At the SevenNet-l3i5 (machine-learned potential) level, rhombohedral SnTiO₃ (space group R3̄c, rhombohedral) shows an average volume per atom of 12.3 Å³ per atom.

At the r²SCAN level, orthorhombic Ni₂CuSn (space group Pmmn, orthorhombic) shows a ΔEf of -0.12 eV atom⁻¹.

At the LDA level, rhombohedral C₄F₆ (space group R3̄m, rhombohedral) shows an average volume per atom of 11.5 Å³ per atom.

At the AM05 level, cubic TiIr₂Ga (space group Fm3̄m, cubic) (remark: doubtful: the cell is unstable against strain in DFT) shows an elastic modulus C11 of 39.06 GPa, an elastic modulus C12 of 354.5 GPa and an elastic modulus C44 of 103.6 GPa.

According to PET-OMat-S (machine-learned potential), NaCl-type GaTe (+1% uniaxial strain parallel to [110]) has an average volume per atom of 26.1 Å³ per atom. In experiments on unstrained GaTe (C2/m), the volume is 29.94 Å³/atom (diffraction).

According to LDA, hexagonal Ta₆CuP₂ (space group P6̄2m, hexagonal) has a density of states N(E) averaged over approximately EF ± 0.2 eV of 0.699 states/eV per atom.

At the HSE06+D3 level, triclinic C₈H₉NO (space group P1̄, triclinic) shows a calculated bandgap energy of 4.55 eV.

At the MACE-MPA-0 (machine-learned potential) level, cubic BaCo₄InO₇ (space group F4̄3m, cubic) shows an average volume per atom of 13.8 Å³ per atom.

According to HSE, Al5P2AsSb2 (space group Cc) has a calculated bandgap energy of 1.55 eV.

According to MACE-MPA-0 (machine-learned potential), tetragonal Ti₂MoCo₆Al₃ (space group P4/mmm, tetragonal) has a lowest q = 0 optical phonon frequency ν_opt (minus sign if imaginary) of 68.13 cm-1.

According to r²SCAN, triclinic Cu₃AgPb₂S₄Se₂ (space group P1, triclinic) (using the Cu₃AgSn₂S₄Se₂ cell parameters) has a mean nearest-neighbour distance of 2.333 angstrom and an avg. NN distance at the Pb site (4 neighbors) of 2.734 angstrom.

At the HSE12 level, tetragonal ZrNi₂Si₂ (space group I4/mmm, tetragonal) (+2% equibiaxial strain in (100)) shows a density of states N(E) averaged over approximately EF ± 0.2 eV of 0.331 states/eV per atom, a strain-induced change in total energy of 10.23 meV/atom and a mean in-plane stress σ∥ (positive = tensile) of 5.811 GPa.

According to GGA-PBEsol, orthorhombic Mg₂HgS₂Te (space group Imm2, orthorhombic) has a ΔEf of -0.86 eV atom⁻¹.

According to DD-r2SCANH, 2H-MoTe₂ (space group P6₃/mmc, hexagonal) (strained +4.5% in shear between [112̄0] and [0001]) has a calculated Eg^dir of 1.308 eV. Measurements on unstrained MoTe2 (P63/mmc) find a smallest direct gap of 1.03 eV (room-temperature photoluminescence).

At the TASK level, triclinic C₁₀ZnMn₂O₁₀ (space group P1̄, triclinic) shows a harmonic mean of the directional hole effective masses of 4.712 m₀.

According to GGA-PBEsol, tetragonal ordered In₀.₅Al₀.₅Te (space group I4̄2d, tetragonal) has a static εr of 29.0.

At the PET-MAD-S 1.6 (machine-learned potential) level, cubic BaMoO₃ shows a longitudinal sound velocity vl (polycrystalline) of 6.351 km s⁻¹, a transverse wave speed cT in a polycrystalline solid of 3.560 km s⁻¹ and a Debye temperature derived from elastic moduli of 499.3 K.

According to HSE, rhombohedral SiSb₃ (space group R3̄m, rhombohedral) has a density of states N(E) averaged over approximately EF ± 0.2 eV of 0.263 states/eV per atom.

At the r²SCAN level, ZnMnO3 (space group Cmcm) (remark: doubtful) shows a harmonic mean of the directional hole effective masses of 3.053 m₀.

At the rev-vdW-DF2 level, Ge2TeSe (space group P4/mmm) (+1% uniaxial strain along [110], other dimensions held) shows a strain-induced change in total energy of 1.146 meV/atom and a tension-positive uniaxial stress of 1.543 GPa.

At the TM level, triclinic C₁₆H₁₂N₂O₈PtS₄ (space group P1̄, triclinic) (remark: doubtful) shows a harmonic mean of the directional hole effective masses of 8.940 m₀.

At the GGA-PBEsol level, famatinite Cu₃SbS₄ (space group I4̄2m, tetragonal) shows an average volume per atom of 19.0 Å³ per atom. As measured, it has a volume of 19.49 Å³/atom (diffraction).

At the LDA (VWN) level, orthorhombic FeB (space group Pnma, orthorhombic) (↑↓↑↓ spin stacking of (010) planes) (remark: doubtful: it includes the strain energy of another functional's geometry) shows a total energy with respect to the ferromagnetically initialised solution of 57.97 meV per Fe atom.

At the HSE level, triclinic MgP₄O₈ (space group P1̄, triclinic) shows a calculated Eg^dir of 2.013 eV and a median of the energy distribution of optical transitions of 9.559 eV.